At the PBE+D3(BJ) level, AlB2Sb3 (P-3m1) shows a volumetric mass density of 5.598 g cm⁻³, a ⟨dNN⟩ of 2.180 Å, a cell length a of 3.627 Å, a c of 21.55 Å and an average Sb-site bond length (3 nearest neighbors) of 2.431 Å.
According to PBEsol, AgCuCoSn (F-43m) (at 10 GPa) (remark: doubtful) has a net spin moment of 0.10 μ_B/atom.
According to WC, Al (Fm-3m) has a DOS at EF of 0.408 states/eV per atom, an average vF of 14.32 10⁵ m/s, a Voigt–Reuss–Hill shear modulus of 33.91 GPa, a VRH Young's modulus of 89.76 GPa, an elastic tensor component C11 of 126.7 GPa and an elastic tensor component C12 of 63.93 GPa. As measured, it has a shear modulus of 26 GPa (bulk), a Young's modulus of 69 GPa (wire), a C11 of 106.8 GPa (fcc, 298 K) and a C12 of 60.7 GPa (300 K).
According to PBE, B2NSb (P3m1) (under biaxial strain of +1% in the (0001) plane) has a mean atomic volume of 12.4 Å^3/atom.
According to GW (G0W0 from PBEsol), ordered Ga0.75Al0.25P (Amm2) (P = 1.5 GPa) has a theoretical minimum direct band gap of 2.103 eV.
At the PBE+D3(BJ) level, 1T-SnSe2 (P-3m1) (P = 2 GPa) (remark: without LO-TO splitting) shows a highest Γ-point phonon frequency of 243 cm^-1.
At the PET-OMat-S (machine-learned potential) level, CuRu2 (P4/mmm) shows a mean atomic volume of 15.5 Å^3/atom.
At the PBE level, wurtzite BP shows a lowest optical phonon frequency at Γ (imaginary shown as negative) of 215.2 cm^-1.
According to r²SCAN, a sheet of WMo3O12 (+0.5% uniaxial strain in its plane, at right angles to a shortest lattice vector) has a cell length a of 3.753 Å, a cell length b of 7.486 Å, a ⟨dNN⟩ of 1.796 Å, a z_max − z_min of the atomic positions of 6.361 Å, a shortest center-to-vertex distance in the O coordination polyhedron of 1.663 Å and a first-shell O bond distance (max.) of 1.947 Å.
According to PBE, Mn3InC (Pm-3m) (on the lattice of Ti3InC) has a net spin moment of 1.97 μ_B/atom.
At the r²SCAN level, anti-NiAs-type NbN (initialized in the NiAs-type phase) shows a S-wave velocity of the polycrystalline material of 4.701 km/s and a Debye characteristic temperature from elastic data of 703.3 K. Measurements on NbN (hexagonal epsilon-NbN, P63/mmc) find a transverse speed of sound of 4.91 km/s (ceramic, 300 K, ultrasonic interferometry). Measurements on NbN (phase not stated) find a Debye temperature of 309 K.
According to LDA, MoSeTe (P-6m2) (under biaxial strain of -2% in the (0001) plane) has a lowest optical phonon frequency at Γ (imaginary shown as negative) of 30.36 cm^-1.